crystal; symmetry; system; functional; result; experiment
LiCa2AgBr6; R3; uniaxial [1-100] strain of +4.5%, laterally clamped; hybrid DFT (HSE06); "theoretical direct band gap 4.484 eV; E(ε) − E(0) 6.251 meV/atom; uniaxial normal stress (compression negative) 1.431 GPa"; -
LaY3Pd4O10; Pm; -1.2% equibiaxial strain in (001); optB88-vdW; theoretical direct band gap 1.387 eV; -
rhombohedral Al4C3; R-3m; uniaxially strained by +2% along [11-20]; DFT (r2SCAN); theoretical direct band gap 2.339 eV; -
CsKSeS; P3m1; -; rMS-RPBEl; theoretical direct band gap 1.823 eV; -
SbNO; Cc; -; hybrid DFT (HSE06); theoretical direct band gap 3.051 eV; -
Cu3In3SiSe8; P-4; on the lattice of Cu3Ga3SiSe8; hybrid DFT (HSE06); theoretical direct band gap 1.656 eV; -
FrCsAt2; P4/mmm; +1.6% equibiaxial strain in (001); DFT-PBEsol; theoretical direct band gap 2.551 eV; -
LiGe2H3O5; P1; -; AM05; theoretical direct band gap 1.955 eV; -
Pb2CaMoO6; C2/m; on the lattice of Ba2CaMoO6; revTPSS; theoretical direct band gap 1.713 eV; -
SrAg2Te2; P-3m1; -; DFT-PBEsol; theoretical direct band gap 0.811 eV; -
Ge2As2Te5; P-3m1; -0.8% equibiaxial strain in (10-10); B1WC; theoretical direct band gap 0.924 eV; -
TiSiO4; I-4; -1% equibiaxial strain in (001); hybrid DFT (HSE06); theoretical direct band gap 6.119 eV; -
Ra2AsI; R-3m; uniaxially strained by -3% along [11-20]; hybrid DFT (HSE06); theoretical direct band gap 1.829 eV; -
SnO2; Pbca; -; DFT-PBEsol; theoretical direct band gap 0.864 eV; SnO2 (rutile, P42/mnm): band gap = 3.54 eV (298 K, direct)
CaGeTe2; R-3m; at 3 GPa; hybrid DFT (HSE06); theoretical direct band gap 2.061 eV; -
CdZn4S5; R3m; [0001]–[11-20] shear strain: +3.6%; RS-DDH; theoretical direct band gap 2.920 eV; CdZn4S5 (alloy, F-43m): band gap = 3.25 eV (film, 190 nm, optical absorption)
HfZrRh2As2; P-4m2; -; revPBE0; theoretical direct band gap 2.144 eV; -
AgCNSe; Pnnm; lattice parameters set to AgCNS values; hybrid DFT (HSE06); theoretical direct band gap 3.111 eV; -
PbSbO2F; P21/m; -; hybrid DFT (HSE06); theoretical direct band gap 3.704 eV; -
Cs3RbPd2Te4; C2; at 4 GPa; revPBE0; theoretical direct band gap 2.128 eV; -
scheelite-type YVO4; I41/a; -; DFT (r2SCAN); theoretical direct band gap 3.120 eV; YVO4 (I41/amd): optical gap = 4.0 eV (absorption edge, approximate)
Rb2TeO4; I4/mmm; -; DFT (r2SCAN); theoretical direct band gap 2.581 eV; -
K4GaBr5; I4; +1% equibiaxial strain in (001); MN12-SX; theoretical direct band gap 4.210 eV; -
beta-cristobalite SiO2; I-42d; -; MS-B86bl; theoretical direct band gap 6.417 eV; SiO2 (P42/mnm): optical gap = 8.75 eV (single crystal, 290 K, optical absorption threshold)
Sr2CdPSb; Cmc21; lattice parameters set to Sr2CdAsSb values; DD-RSH-CAM; theoretical direct band gap 1.014 eV; -
SbOCl2Br; C2/m; -; HSE06+D3(BJ); "theoretical direct band gap 2.212 eV; arithmetic mean of the Voigt and Reuss shear moduli 15.94 GPa; modulus of elasticity (Hill average) 39.23 GPa; Hill-averaged Poisson ratio 0.230"; -
Al5PSb4; I-4; (001)-plane biaxial strain: +2.4%, cell clamped out of plane; LAK; theoretical direct band gap 1.811 eV; -
Ga2AlP2As; P3m1; +1.2% equibiaxial strain in (0001); hybrid DFT (HSE06); theoretical direct band gap 2.181 eV; -
CaSe; R3m; on the lattice of SrSe; GW (G0W0 from HSE06); theoretical direct band gap 3.736 eV; unstrained CaSe (NaCl type, Fm-3m): smallest direct gap = 4.9 eV (single crystal, 2 K, direct gap at X point)
Ca2SnGeS4; P2/m; lattice parameters set to Ca2SnGeSe4 values; hybrid DFT (HSE06); theoretical direct band gap 1.911 eV; -
layered antiperovskite Li7O2Br3; I4/mmm; -; DD-r2SCANH; theoretical direct band gap 7.717 eV; -
BaPb2F6; Immm; at 5 GPa; hybrid DFT (HSE06); theoretical direct band gap 6.271 eV; -